CsRbHOCl (P1, No. 1), (001) biaxial strain, ε = -0.75%
functional: PBEsol
volume: 26.1 Å³/atom

Lu2TiO5 (Cmcm, No. 63)
functional: r2SCAN
volume: 13.9 Å³/atom

CdHOBr (P63mc)
functional: r2SCAN+D3(BJ)
volume: 16.0 Å³/atom

K2VBr3F (Immm, No. 71)
functional: r2SCAN
remark: not the ground state
volume: 26.7 Å³/atom

PbWF6 (R-3, No. 148)
functional: vdW-DF
volume: 17.2 Å³/atom

LaFeGe3 (I4mm)
functional: r2SCAN+SOC
volume: 18.8 Å³/atom
lab value: volume = 19.01 Å³/atom (295 K, diffraction)

Co4Ni (Immm), +2.4% biaxial strain in the (100) plane
functional: PBEsol
volume: 10.8 Å³/atom

BeHg3TeS3 (R3m, No. 160), -0.8% axial strain in the [1-100] direction
functional: LDA
volume: 23.3 Å³/atom

Sr3Bi2Se6 (R-3m, No. 166), -1% axial strain in the [1-100] direction
functional: rVV10
volume: 30.5 Å³/atom

CsRb2LiF4 (Imm2, No. 44)
functional: PBEsol
volume: 19.9 Å³/atom

SrCo3AlGa (P63/mmc)
functional: HSE06
remark: doubtful
volume: 17.8 Å³/atom

YNb3Al8 (R3m, No. 160)
functional: MACE-MPA-0 (machine-learned potential)
volume: 17.0 Å³/atom

hcp rhodium metal, at a pressure of 8 GPa
functional: r2SCAN
volume: 13.4 Å³/atom
lab value: Rh (Fm-3m) at ambient pressure: volume = 13.75 Å³/atom (diffraction)

MgNi (P4/mmm, No. 123)
functional: PET-OMat-S (machine-learned potential)
remark: doubtful: it relaxed to a cell whose proportions differ from the given one's by over 8%
volume: 14.0 Å³/atom

AgAlSeTe (Cc, No. 9)
functional: MACE-MPA-0 (machine-learned potential)
volume: 28.4 Å³/atom

BeZnTe2 (R3m, No. 160), (0001) biaxial strain, ε = -1.2%
functional: PBEsol+D3(BJ)
volume: 23.6 Å³/atom

Nb4Co4Ga2BiSb (I-4, No. 82)
functional: HSEsol
volume: 16.0 Å³/atom

Rb2ZrCl2Br4 (C2/m, No. 12)
functional: PET-MAD-S 1.6+D3(BJ) (machine-learned potential)
volume: 31.3 Å³/atom

W3MoRu2 (P4/mmm, No. 123)
functional: TM
volume: 15.2 Å³/atom

K3MoO3F3 (R3, No. 146)
functional: PBEsol
volume: 17.0 Å³/atom

TiCu2 (P6/mmm, No. 191)
functional: rSCAN
volume: 13.0 Å³/atom

Zn2SSe (P-4m2, No. 115), (001) biaxial strain, ε = +2.4%
functional: r2SCAN
volume: 21.5 Å³/atom

ScPt6Al (P4/mmm)
functional: PBEsol
volume: 15.0 Å³/atom

InGaPAs (P222_1, No. 17)
functional: revPBE0
volume: 24.5 Å³/atom

Fe7CoN2 (I4/mmm, No. 139)
functional: PET-OMat-S (machine-learned potential)
volume: 10.7 Å³/atom

diniobium nitride (R-3m, No. 166)
functional: HISS
volume: 13.3 Å³/atom

Rb2TiCl4Br2 (I4/mmm, No. 139)
functional: HSE06
volume: 31.0 Å³/atom

TiNbWAl9 (Fmm2)
functional: PBEsol
volume: 15.3 Å³/atom

TaPd2 (Immm, No. 71)
functional: LDA
volume: 14.9 Å³/atom
lab value: volume = 15.36 Å³/atom (diffraction)

Mg2Hf2Ti (I4/mmm, No. 139)
functional: MACE-MPA-0 (machine-learned potential)
volume: 21.1 Å³/atom

ZrPd2O6 (P-31m)
functional: MACE-MPA-0 (machine-learned potential)
volume: 11.8 Å³/atom

FeCd2 (Cmcm, No. 63)
functional: SevenNet-0 (machine-learned potential)
volume: 18.0 Å³/atom